With PET-OMat-S (machine-learned potential), we obtain for SnGe3SeSTe2 [Pm, no. 6] a mean atomic volume of 27 Å^3/atom.

Calculations on SnSi4C5 [R3m, no. 160] with DFT (PBEsol) yield a mean atomic volume of 11 Å^3/atom.

With SevenNet-l3i5 (machine-learned potential), we obtain for ZrTiO4 [P-4m2, no. 115] (external pressure of 3 GPa) a mean atomic volume of 11 Å^3/atom.

Calculations on MoTiZr2Se8 [P2/m, no. 10] (ε_[010] = -4.5%, uniaxial) with PBE+D3(BJ) yield a mean atomic volume of 21 Å^3/atom.

In experiments on MoMnBa2O6 (Fm-3m), the volume is 13.69 Å³/atom (diffraction). Calculations on double perovskite MoMnBa2O6 [Fm-3m, no. 225] with DFT (r2SCAN) yield a mean atomic volume of 14 Å^3/atom.

Experimentally, Fe2O3 (C2/c) has a volume of 10.07 Å³/atom (293 K, diffraction). With DFT (PBEsol), we obtain for iron sesquioxide [R-3c, no. 167] a mean atomic volume of 8 Å^3/atom.

With DFT (PBEsol), we obtain for Hf2ZrMoN4 [P3m1] (-1% biaxial strain in the (0001) plane) a mean atomic volume of 11 Å^3/atom.

With DFT (PBEsol), we obtain for GaSc2YN4 [Cm, no. 8] (external pressure of 12 GPa) a mean atomic volume of 11 Å^3/atom.